First-principles data

crystal  space group  theory  optical dielectric constant  measured
X2-Y2SiO5  C2/c  r²SCAN  3.30  electronic permittivity 3.16 (greatest principal value, infrared generalized ellipsometry)